formula & symmetry & system & observed & method & result \\
\hline
chalcopyrite ZnGeAs2 & #122 & -0.5% equibiaxial strain in (110) & - & PET-MAD-S 1.6 (machine-learned potential) & energy relative to the unstrained cell 0.482 meV/atom; mean in-plane stress, positive in tension -0.696 GPa \\
zinc-blende InP & F-43m & -0.75% uniaxial strain along [110] & unstrained InP (F-43m): volume = 25.27 Å³/atom (diffraction) & PET-MAD-S 1.6 (machine-learned potential) & volume 25.6 Å³/atom \\